Computed values

We ran r2SCAN+D3(BJ) on α-GaN and found that its formation energy is -0.66 eV per atom. Measurements on it find a formation enthalpy of -100 kJ/mol.
We ran PBE0@PBE on orthorhombic SiCO₄ in C222₁ and found that its theoretical smallest direct gap is 9.058 eV.
We ran r2SCAN on trigonal Nb₅Ta₃N₈ in P3m1 (-0.8% isotropic strain within the (0001) plane) and found that its lattice constant a is 2.924 Å, its lattice constant c is 23.12 Å, its density is 10.86 g/cm³, its mean distance to the nearest neighbour is 2.219 Å, its shortest distance from Ta to its first shell of neighbours is 2.215 Å and its longest distance from Ta to its first shell of neighbours is 2.225 Å.
We ran PBE on orthorhombic MgGeN₂ and found that its theoretical smallest direct gap is 2.613 eV. Measurements on MgGeN2 (Pna21) find a band gap of 4.28 eV (film, optical transmittance).
We ran PBEsol on monoclinic InScN₂ in C2/m (+3% isotropic strain within the (001) plane) and found that its volume is 12.3 Å³ per atom.
We ran PBE on rock-salt ZrN in Fm-3m and found that its density of states within about 0.2 eV of the Fermi level is 0.335 states/eV per atom, its mean Fermi velocity is 10.19 10⁵ m/s, its shear modulus (Hill average) is 150.3 GPa, its Young's modulus (Hill average) is 376.5 GPa, its elastic constant C11 is 536.2 GPa and its elastic constant C12 is 112.3 GPa. In experiments on it, the shear modulus is 159 GPa (NaCl type), the Young's modulus is 500 GPa (cubic), the C11 is 471 GPa (rock salt) and the C12 is 88 GPa (rock salt).
When bcc Mo is calculated with MACE-MPA-0 (machine-learned potential), the shear modulus (Hill average) is 109.4 GPa, the Young's modulus (Hill average) is 293.5 GPa, the elastic constant C11 is 515.8 GPa, the elastic constant C12 is 202.8 GPa and the elastic constant C44 is 85.86 GPa. Experiment gives it a shear modulus of 125 GPa (polycrystal, 293 K), a Young's modulus of 320 GPa (bcc), a C11 of 460 GPa (bcc, single crystal, 298 K), a C12 of 163 GPa (body-centered cubic, quoted earlier experiment) and a C44 of 110 GPa (single crystal, 293 K, ultrasonic).
When Sn2SiGeO8 in Pmmm (+1% biaxial strain in the (001) plane) is calculated with AM05, the hole mass (harmonic mean over directions) is 1.756 m_e, the energy relative to the unstrained cell is 3.716 meV/atom and the mean in-plane stress, positive in tension is 5.371 GPa.
When wurtzite AlAs is calculated with RPBE, the static dielectric constant is 11.4. Experiment gives AlAs (zincblende, F-43m) a static permittivity of 10.1 (298 K).
When a sheet of VS2 (+1.2% biaxial strain in its plane) is calculated with r2SCAN, the spin polarisation near the Fermi level is -11.08 %.
We ran PBEsol on monoclinic Al₃CuNi₂ in Pm (+1.5% (100) biaxial strain, out-of-plane dimension fixed) and found that its density of states within about 0.2 eV of the Fermi level is 0.421 states/eV per atom, its energy relative to the unstrained cell is 5.250 meV/atom and its mean in-plane stress, positive in tension is 4.352 GPa.
We ran MACE-MPA-0 (machine-learned potential) on monoclinic Ni₄V₄GeSi₃ in Pm and found that its bulk modulus is 178 GPa.
When rhombohedral Sn₃ZrS₈ in R-3m is calculated with PBE, the formation energy is -0.62 eV per atom.
We ran PET-MAD-S 1.6 (machine-learned potential) on tetragonal Pb₃STe₂ in I4/mmm and found that its elastic constant C44 is 9.77 GPa.
When Sr2NbTiO6 in P4/mmm is calculated with PBEsol (remark: without LO-TO splitting), the highest zone-center phonon frequency is 676 cm⁻¹.
When Ga4As3Bi in Pmm2 is calculated with SevenNet-0 (machine-learned potential), the volume is 25.8 Å³ per atom.